DFT results

Measurements on Al4SiC4 (P63mc) find a bulk modulus of 182 GPa (powder, 295 K, energy-dispersive synchrotron X-ray diffraction to 6 GPa).
Task: estimate the r2SCAN result for Al4SiC4 in P63mc.
Answer: bulk modulus K 163 GPa